Ti3O5(OH)2 (C2/m): calculated and measured properties

Volume
- calculated, r2SCAN+rVV10: 11.41 Å³/atom
- calculated, MS2: 11.69 Å³/atom
- calculated, r2SCAN0: 11.48 Å³/atom
- calculated, HSE: 11.72 Å³/atom
- calculated, r²SCAN: 11.62 Å³/atom
- calculated, GGA-PBE: 12.03 Å³/atom
- calculated, revPBE+D3: 11.55 Å³/atom
- calculated, GGA-PBEsol: 11.47 Å³/atom
- calculated, DFT-LDA: 10.95 Å³/atom
- calculated, r2SCANh: 11.57 Å³/atom
- calculated, SCAN: 11.54 Å³/atom
- calculated, PBE0: 11.72 Å³/atom
- calculated, rVV10: 11.8 Å³/atom
- calculated, HSEsol: 11.34 Å³/atom
- expt.: 11.31 Å³/atom (300 K, diffraction)